Within vdW-DF3-opt1, MgHf3As4 in Pm-3m, cubic is found to have a volume of 19.6 Å³/atom.
Within r²SCAN, CaLa2Ga3 in P4/mmm (+2.4% uniaxial strain along [001]) is found to have a volume of 26.1 Å³/atom.
Hg5SSe4 in I4/mmm, tetragonal was studied in r²SCAN, where its volume equals 23.3 Å³/atom.
Within SOGGA, CoCu in P63/mmc is found to have a volume of 10.8 Å³/atom.
Within r2SCAN+D3(BJ), InAl4P5 in R3m, rhombohedral (at 3 GPa) is found to have a volume of 20.6 Å³/atom.
Within DFT-LDA, rhombohedral Bi in R-3m is found to have a volume of 34.1 Å³/atom. Measurements on it find a volume of 35.07 Å³/atom (78 K, diffraction).
Ru2RhNiAl4 in Pmm2, orthorhombic (under uniaxial strain of -2% in the [100] direction) was studied in MACE-MPA-0 (machine-learned potential), where its volume equals 13.1 Å³/atom.
Within PET-OMat-S (machine-learned potential), TaWPd6 in Cmmm, orthorhombic is found to have a volume of 15.3 Å³/atom.